TM run on B19 VPt (Pmma) finished: average DOS within approximately ±0.2 eV of the Fermi level = 0.994 states/eV per atom, mean Fermi speed = 3.154 10⁵ m/s
TM run on tetragonal Bi2O2Te (I4/mmm, no. 139), uniaxial [110] strain of -0.5% finished: average DOS within approximately ±0.2 eV of the Fermi level = 0.051 states/eV per atom
r²SCAN run on tetragonal NbTa8 (I4/mmm, no. 139) finished: average DOS within approximately ±0.2 eV of the Fermi level = 1.331 states/eV per atom
HSEsol run on orthorhombic In3Te (Imm2, no. 44) finished: average DOS within approximately ±0.2 eV of the Fermi level = 0.247 states/eV per atom, mean Fermi speed = 10.69 10⁵ m/s
GGA-PBEsol run on trigonal Al2Ga2N3As (P3m1, no. 156), uniaxial [0001] strain of -2.4% finished: average DOS within approximately ±0.2 eV of the Fermi level = 0.125 states/eV per atom, E(ε) − E(0) = 5.453 meV atom⁻¹, uniaxial normal stress (compression negative) = -4.881 GPa
vdW-DF-cx run on NbNi2Ag3Al2 (P3m1) finished: average DOS within approximately ±0.2 eV of the Fermi level = 0.517 states/eV per atom
SCAN run on tetragonal V3PdCu (I4mm, no. 107), (001) biaxial strain, ε = +3% finished: average DOS within approximately ±0.2 eV of the Fermi level = 0.798 states/eV per atom
HSE run on rhombohedral Ti2V2C3 (R3m, no. 160) finished: average DOS within approximately ±0.2 eV of the Fermi level = 0.161 states/eV per atom
r²SCAN run on tetragonal ordered GaTe0.5S0.5 (P4/mmm, no. 123), keeping the Al2TeS lattice finished: average DOS within approximately ±0.2 eV of the Fermi level = 0.319 states/eV per atom, mean Fermi speed = 9.178 10⁵ m/s
TM run on Ti3Cu2In3 (P-62m) finished: average DOS within approximately ±0.2 eV of the Fermi level = 0.728 states/eV per atom, spin polarization around the Fermi energy = -39.28 %, highest spin magnetic moment among all atomic sites = 0.175 μB
optPBE-vdW run on orthorhombic RuNiCu5Al (Pmm2, no. 25), at a pressure of 2 GPa finished: average DOS within approximately ±0.2 eV of the Fermi level = 0.784 states/eV per atom
vdW-DF-cx run on hexagonal TiMoN2 (P63/mmc, no. 194) finished: average DOS within approximately ±0.2 eV of the Fermi level = 0.433 states/eV per atom
PBEsol+SOC run on tetragonal UFe2Si2 (I4/mmm, no. 139), (001) biaxial strain, ε = +0.75% finished: average DOS within approximately ±0.2 eV of the Fermi level = 1.073 states/eV per atom
HSE run on VRe (P21/m), +3% shear strain between [010] and [100] finished: average DOS within approximately ±0.2 eV of the Fermi level = 0.403 states/eV per atom, mean Fermi speed = 6.407 10⁵ m/s
HSE run on orthorhombic LuFeGe2 (Cmcm, no. 63), keeping the YFeGe2 lattice finished: average DOS within approximately ±0.2 eV of the Fermi level = 0.553 states/eV per atom
OFR2 run on orthorhombic CaYAg2Ga4 (Amm2, no. 38), uniaxial [100] strain of -1.5% finished: average DOS within approximately ±0.2 eV of the Fermi level = 0.314 states/eV per atom
MS2 run on tetragonal NbCo3Si2 (P4/mmm, no. 123), keeping the NbCo3Ge2 lattice finished: average DOS within approximately ±0.2 eV of the Fermi level = 0.499 states/eV per atom, spin polarization around the Fermi energy = 32.79 %, highest spin magnetic moment among all atomic sites = 0.690 μB
rMS-RPBEl run on Ti3VN4 (Cmmm), -0.75% biaxial strain in the (001) plane finished: average DOS within approximately ±0.2 eV of the Fermi level = 0.471 states/eV per atom, E(ε) − E(0) = 2.260 meV atom⁻¹, mean in-plane normal stress in the tension-positive convention = -4.671 GPa
DFT-LDA run on tetragonal SrTiNiAs2 (I-4m2, no. 119), keeping the SrVNiAs2 lattice finished: average DOS within approximately ±0.2 eV of the Fermi level = 0.212 states/eV per atom
HSE run on tetragonal TiFe2Zn (P4/mmm, no. 123), keeping the TiFe2Cd lattice (remark: doubtful) finished: average DOS within approximately ±0.2 eV of the Fermi level = 0.395 states/eV per atom, spin polarization around the Fermi energy = -23.94 %, highest spin magnetic moment among all atomic sites = 3.134 μB
PBEsol+SOC run on Mn2AlB2 MAB phase (Cmmm) finished: average DOS within approximately ±0.2 eV of the Fermi level = 0.541 states/eV per atom, highest spin magnetic moment among all atomic sites = 0.368 μB, magnitude of the largest atomic orbital magnetic moment = 0.002 μB [lab value: ordered moment 0.71 μB (for Mn, 1.6 K, neutron powder diffraction)]
HSE run on monoclinic Ni4Co2AuIn3 (Pm, no. 6), (001) biaxial strain, ε = +1.5% finished: average DOS within approximately ±0.2 eV of the Fermi level = 0.351 states/eV per atom, spin polarization around the Fermi energy = -16.87 %, highest spin magnetic moment among all atomic sites = 2.195 μB
r2SCAN-L run on tetragonal La2HfRh4Ge3 (P-4m2, no. 115) finished: average DOS within approximately ±0.2 eV of the Fermi level = 0.520 states/eV per atom
r²SCAN run on monoclinic FeCoNi2B4 (Pm, no. 6), uniaxial [100] strain of -1.5% finished: average DOS within approximately ±0.2 eV of the Fermi level = 0.382 states/eV per atom, E(ε) − E(0) = 2.173 meV atom⁻¹, uniaxial normal stress (compression negative) = -6.094 GPa